Crystal; Symmetry; Case; measured; Theory; Remark; Result
magnesium pyrovanadate (Mg2V2O7); P-1; -1% uniaxial strain along [010]; unstrained Mg2V2O7 (P-1): volume 12.13 Å³/atom (diffraction); r²SCAN+rVV10; doubtful: the cell isn't fully relaxed; volume 11.9 A^3/atom
ZnHg6Te7; R3m; -; -; r2SCAN meta-GGA; -; calculated E_g 0.00 eV
FeSnNi6; P4/mmm; -; -; MACE-MPA-0 (machine-learned potential); -; "C44 113.1 GPa; Poisson's ratio (Voigt–Reuss–Hill average) 0.298; polycrystalline longitudinal elastic wave velocity v_l 5.775 km s⁻¹; transverse elastic wave velocity in the polycrystal 3.096 km s⁻¹; Debye temperature Θ_D from the average sound velocity 449.6 K"
CdHg3S4; R3m; +2.4% uniaxial strain along [11-20]; -; Stillinger-Weber (force field); -; "strain energy 3.392 meV atom⁻¹; stress along the uniaxial loading direction (positive for tension) 1.798 GPa"
Hf3ZrS5Te3; P3m1; +1.6% biaxial strain in the (0001) plane; -; sX-LDA; doubtful: the gap is so narrow that the bands may be crossed or inverted; calculated E_g 0.02 eV
Ru3Rh3Al2; Pmmm; -; -; r2SCAN meta-GGA; -; volume 13.7 A^3/atom
Li2ZnSn; F-43m; -; -; DFT-LDA; -; ΔH_f -0.38 eV per atom
Pb2Zn3STe4; R3m; -; -; PET-MAD-S 1.6 (machine-learned potential); -; volume 32.6 A^3/atom
Cu4Hg2SnGeS8; Amm2; -; -; DFT (PBEsol); -; volume 20.2 A^3/atom
Cs2RhCl5; P4/mmm; -; -; r2SCAN meta-GGA; -; "DOS within ~0.2 eV of E_F 0.630 states/eV per atom; largest local magnetic moment (spin contribution) 0.221 Bohr magnetons"
C13H6S12; P-1; -; volume 15.35 Å³/atom (150 K, diffraction); rVV10; -; volume 15.0 A^3/atom
RbNa2Au3BiP; R3m; -; -; HSE06 hybrid DFT; doubtful: two programs disagree under PBEsol; average P-site bond length (3 nearest neighbors) 2.397 Å